First-principles data

formula	symmetry	theory	cell volume per atom [Å^3/atom]	experiment
tetragonal K3Au2	P42/mnm	r²SCAN	34.4	-
tetragonal PrY4Au5Ga30	P4/m	r²SCAN	19.2	-
monoclinic Ag2Zn2ThSiO4(AsO4)2	C2/c	r²SCAN	12.7	-
orthorhombic W4B3	Imm2	GGA-PBEsol	11.3	-
orthorhombic ordered Sr2.5Ca0.5As2	Fdd2	r2SCAN+rVV10	31.3	-
chalcopyrite-ordered In0.5Ga0.5As	-	HSE	25.5	-
cubic LaAuSn	F-43m	r²SCAN	28.2	-
β-gallium(III) selenide	Cc	HSE	25.5	volume 24.56 Å³/atom (diffraction)